Computed values

According to PBE, orthorhombic SnWO5 (Pmc21, orthorhombic) (-0.8% biaxial strain in the (100) plane) has a mean atomic volume of 17.8 Å³/atom. According to PBEsol, tetragonal RbCuAlN2 (P-4m2, tetragonal) has a mean atomic volume of 16.5 Å³/atom. At the PET-OMat-S+D3(BJ) (machine-learned potential) level, rhombohedral InSe shows a mean atomic volume of 29.3 Å³/atom. When unstrained Na2PtH4 (I4/mmm) is measured, the volume is 13.49 Å³/atom (diffraction). According to PBEsol, tetragonal Na2PtH4 (I4/mmm, tetragonal) (+3% biaxial strain in the (100) plane) has a mean atomic volume of 13.4 Å³/atom. According to MACE-MPA-0 (machine-learned potential), hexagonal CsSr2AsCl2 (P-6m2, hexagonal) has a mean atomic volume of 35.4 Å³/atom. According to PBEsol, monoclinic FePtPdNi (P2/m, monoclinic) (+4.5% uniaxial strain along [100]) has a mean atomic volume of 13.4 Å³/atom. Measurements on BaPbO3 (Imma) find a volume of 15.44 Å³/atom (diffraction). At the PBE level, orthorhombic BaPbO3 shows a mean atomic volume of 16.4 Å³/atom. According to r2SCAN, cubic Sr2ZrSnO6 (Fm-3m, cubic) has a mean atomic volume of 13.9 Å³/atom.